First-principles data

crystal; space group; case; functional; remark; result; experimental value
La2Co2AlAs; P4mm; -; PBE; -; "density of states within about 0.4 eV of the Fermi level 0.787 states/eV per atom; spin polarisation near the Fermi level 5.00 %; largest spin moment on one atom 0.559 μB"; -
In6Al2P6SbAs; Cm; -; BLYP+D3(BJ); -; mean electron effective mass 0.07 electron masses; -
akimotoite (magnesium metasilicate); R-3; (11-20) surface plane, thickness t = 4.7 Å; LDA; -; "mean distance to the nearest neighbour 1.747 Å; distance between the film's outermost nuclei 4.153 Å; shortest distance between two atoms 1.654 Å"; -
romarchite (tin monoxide); -; 2D sheet, thickness of 2 layers; PBE+D3(BJ); -; electron affinity 3.49 eV; SnO (P4/nmm): electron affinity = 3.8 eV (printed film about 4 nm thick, UPS)
trigonal Cd2SeTe (11-20) surface; P3m1; thickness t = 4.4 Å; PET-MAD-S 1.6 (machine-learned potential); -; surface energy 0.24 J/m²; -
Ru3Pt5; C2/m; -; PBEsol; -; density of states within about 0.4 eV of the Fermi level 1.094 states/eV per atom; -
monoclinic WMo2S4Se2; Cm; 2D sheet, 1 layer thick; PBE+D3(BJ); -; theoretical smallest direct gap 1.721 eV; -
TiGeSi; F222; (110) surface, 4.3 Å film; PET-MAD-S 1.6 (machine-learned potential); -; surface energy 1.81 J/m²; -
rhombohedral CdCl2 (cadmium chloride); R-3m; 2D sheet, thickness of 3 layers; rSCAN; -; electron affinity 4.18 eV; -
P-copper tungsten sulfide; -; 2D sheet, thickness of 3 layers; vdW-DF-cx; -; electron affinity 4.34 eV; -
tetragonal YMnAl; P4/nmm; -; r²SCAN; -; "density of states within about 0.2 eV of the Fermi level 0.521 states/eV per atom; spin polarisation near the Fermi level 12.02 %; largest spin moment on one atom 3.240 μB"; -
tetragonal CsRb2TaO8; I-42m; -; LDA; -; mean electron effective mass 1.10 electron masses; -
orthorhombic SrCuO2 (001) surface; Cmcm; thickness t = 3.9 Å; PBEsol; -; theoretical band gap 0.42 eV; bulk SrCuO2 (Cmcm): band gap = 1.42 eV (single crystal, 300 K, polarized absorption)
orthorhombic magnesium silicon nitride; -; -; HSE06@PBE; -; "theoretical widest gap near the Fermi level 5.699 eV; theoretical gap between filled and empty levels 5.699 eV"; band gap = 5.6 eV (X-ray emission and absorption)
orthorhombic IrCuGe2 (010) surface; Pnnm; thickness t = 6.6 Å; PBEsol; -; density of states within about 0.2 eV of the Fermi level 0.576 states/eV per atom; -
La4TeS3O4; Cm; -; MACE-MPA-0 (machine-learned potential); -; volume 20.6 Å³ per atom; -
monoclinic CaGeSi; Cm; point defect Ga_Si, 1-in-12 replacement; r²SCAN; doubtful: it includes the strain energy of another functional's geometry; substitution energy -0.20 eV; -
MgHg3Zn4S8; R3m; -; PET-OMAD-S (machine-learned potential); -; elastic Debye temperature 245.4 K; -
2H-silicon carbide; -; -; HSE06@PBE; -; theoretical band gap 3.20 eV; band gap = 3.2 eV (2H)
monoclinic KTiZrSnO6; Cm; -; MACE-MPA-0 (machine-learned potential); -; formation energy -2.52 eV per atom; -
rhombohedral GaTe (gallium telluride); R3m; 2D sheet, thickness of 2 layers; HSE06@PBE; -; theoretical band gap 1.38 eV; GaTe (C2/m): band gap = 1.67 eV (nanostructure, 4 layers, room-temperature photoluminescence peak)
B6C3SeS2; -; 2D sheet; r2SCAN+rVV10; -; mean electron effective mass 0.46 electron masses; -
tetragonal NaCuSe; P4/nmm; point defect V_Se^×, supercell size: 24 atoms; HSE06; -; "theoretical widest gap near the Fermi level 1.571 eV; theoretical gap between filled and empty levels 1.571 eV"; -
rhombohedral SbGaSe2Te; R3m; 2D sheet, 1 layer thick; PBEsol+D3; doubtful; ionization potential 4.46 eV; -